Zr4NbZn5 in P4/mmm was studied in optB88-vdW (remark: doubtful: it includes the strain energy of another functional's geometry), where its formation energy equals -0.22 eV per atom. Within SevenNet-0 (machine-learned potential), ZrTiMoPd in F-43m is found to have a formation energy of -0.39 eV per atom. Within MACE-MPA-0 (machine-learned potential), Ta2NbMo13 in P4/mmm is found to have a formation energy of -0.08 eV per atom. Within PET-OMat-S (machine-learned potential), NiYb in Pnma (remark: doubtful: it relaxed to a cell whose proportions differ from the given one's by over 8%) is found to have a formation energy of -0.53 eV per atom. Experimentally, NiYb (Pnma) has a formation enthalpy of -56 kJ/mol (direct reaction calorimetry). ordered Al0.6In0.4P0.6Sb0.4 in Imm2 was studied in DFT-r2SCAN, where its formation energy equals -0.40 eV per atom. Ba2CaB2Se6 in C2/m was studied in DFT-PBEsol, where its formation energy equals -1.14 eV per atom. Within DFT (LDA), NaGaO2 in I-42d (remark: doubtful: it relaxed to a cell whose proportions differ from the given one's by over 8%) is found to have a formation energy of -2.16 eV per atom. Within DFT-PBEsol, Y3AgCu2 in P4/mmm is found to have a formation energy of -0.26 eV per atom. SrMg2Rh2 in I4/mmm was studied in LAK, where its formation energy equals -0.35 eV per atom. Within PET-OMat-S (machine-learned potential), Sr3In2As4 in C2/m is found to have a formation energy of -0.81 eV per atom. Within DFT-PBEsol, PdAu12In6 in R-3 is found to have a formation energy of -0.13 eV per atom. Within DFT-PBEsol, MgHfTiO5 in Cmc2_1 is found to have a formation energy of -3.26 eV per atom.